GGA-PBEsol gives Rb<sub>2</sub>CaCl<sub>2</sub>I<sub>2</sub> (#139) (remark: without LO-TO splitting) a highest Γ-point phonon frequency of 281 cm^-1.
GGA-PBEsol predicts that ordered In<sub>0.5</sub>Al<sub>0.5</sub>P<sub>0.5</sub>As<sub>0.5</sub> (#25) (uniaxially strained by +3% along [001]) (remark: doubtful) has a one-third of the trace of the high-frequency dielectric tensor of 10.90 and a long-wavelength index of refraction (isotropic average) of 3.301.
MACE-MPA-0 (machine-learned potential) predicts that CrHgTe<sub>4</sub> (#10) has an enthalpy of formation of -0.10 eV atom⁻¹.
HSE gives CaPbMo<sub>2</sub>O<sub>8</sub> (#82) an electron effective mass of 1.88 m_e.
HSE gives Zn<sub>3</sub>In<sub>2</sub>Se<sub>6</sub> (#146) (uniaxially strained by +0.75% along [11-20]) a V/N of 26.1 Å3/atom.
GGA-PBEsol predicts that IrGe (#12) has a DOS near E<sub>F</sub> (about ±0.2 eV) of 0.357 states/eV per atom, a G<sub>VRH</sub> of 90.98 GPa, an E<sub>Hill</sub> of 237.6 GPa, a Poisson's ratio (Hill) of 0.306, a polycrystalline P-wave velocity of 4.841 km s⁻¹ and a polycrystalline transverse sound velocity of 2.561 km s⁻¹.
rev-vdW-DF2 gives B<sub>2</sub>PN (#35) (Pmm2 ordering, 67% unlike pairs) a V/N of 12.7 Å3/atom.
PET-OMAD-S (machine-learned potential) gives YPt<sub>2</sub>Sn (#194) (uniaxially strained by -1.5% along [1-100]) a V/N of 19.6 Å3/atom.
r²SCAN gives Mn2Pt2Ni7 (C2/m) a net magnetic moment μ of 1.19 μB/atom.
LDA gives Pd<sub>5</sub>PbSb (#123) (remark: doubtful) a refractive index at a wavelength of 589 nm of 2.484.
PET-OMAD-S (machine-learned potential) gives Sr2Ir (I4/mcm) (remark: without LO-TO splitting) a highest Γ-point phonon frequency of 149 cm^-1.
BLYP gives half-Heusler TiNiSn (F-43m) a Poisson's ratio (Hill) of 0.273, a polycrystalline P-wave velocity of 5.545 km s⁻¹, a polycrystalline transverse sound velocity of 3.096 km s⁻¹ and a Debye temperature derived from elastic moduli of 389.6 K. In the lab, TiNiSn (F-43m) shows a Poisson's ratio of 0.271 (half-Heusler, polycrystal, RUS) and a Debye temperature of 417 K (calorimetric, low-temperature specific heat).